{"compound": "L10 RhTi", "method": "r²SCAN", "volume [A^3/atom]": 14.8, "lab value": "volume = 14.60 Å³/atom (diffraction)"}
{"compound": "tetragonal Ga2S3", "space_group": "I41md, tetragonal", "method": "HSE", "volume [A^3/atom]": 24.7, "lab value": "Ga2S3 (Cc): volume = 21.34 Å³/atom (294 K, diffraction)"}